Simulation summary

Compound	Space group	Case	Theory	Remark	Ionization potential [eV]	lab value
α-Sn	Fd-3m	(001) surface, 4.9 Å film, hydrogen-capped	LDA	-	5.48	-
BiSbTe3	-	isolated sheet	HSE06@PBE	-	5.43	-
layered hexagonal AlN(10-10) surface	P63/mmc	5.7 Å film	PBE+D3	-	5.02	AlN (P63mc): ionisation energy = 9.5 eV (air-exposed epitaxial film, unchanged after sputter and anneal, synchrotron ARUPS)
AlH3	R-3c	(11-20) surface, 11.0 Å film	r²SCAN	-	6.91	-
Cs4CdAsP(11-20) surface	R3m	15.5 Å film	HSE06@PBE	-	2.72	-
BN	-	Ge substituting for N in a sheet, 1 in 16	TPSS	-	5.20	-
BiSb3Te6	Cm	isolated sheet, 2 layers	HSE	-	4.88	-
alpha-GeSe	-	isolated sheet, 1 layer	LDA	-	4.76	GeSe (orthorhombic (GeS-type, Pnma)): ionisation energy = 5.47 eV (photoemission)
ThSiO4	I41/amd	(110) surface, 5.0 Å film	GGA-PBEsol	-	6.87	-
Na2ClF	P4/mmm	(110) surface, 5.3 Å film	GGA-PBE	-	6.93	-
LaYGeI2	R3m	isolated sheet, 2 layers	PBE+D3(BJ)	doubtful	4.79	-
M'-type YTaO4(010) surface	-	5.5 Å film	LDA	-	7.77	-